First-principles data

At the r²SCAN level, Zr6CO (space group R32) shows a compression modulus of 129 GPa. According to r²SCAN, the (221) surface plane of ScVFe2 (space group Fm-3m) (remark: perhaps lowered by a distortion) has a surface energy γ of 1.75 J m⁻². At the r²SCAN+rVV10 level, KPdVO4 (space group P-1) shows a theoretical smallest direct gap of 1.49 eV. At the r²SCAN level, CoCuGa2 (space group P4/mmm) shows a net magnetization of 0.00 μB per atom. According to PBEsol, breithauptite (NiSb) (space group P63/mmc) has a rigidity modulus of 58 GPa and a Young's modulus of 151 GPa. At the r²SCAN level, RbPa2P3 (space group P-3m1) shows a volume per atom of 26.6 Å³/atom. According to r²SCAN, ThTiO4 (space group I41/a) has an ion-clamped dielectric constant (r²SCAN) of 4.80. According to r²SCAN, BaIrF6 (space group R-3) has a volume per atom of 14.3 Å³/atom. Measurements on it find a volume of 14.38 Å³/atom (293 K, diffraction).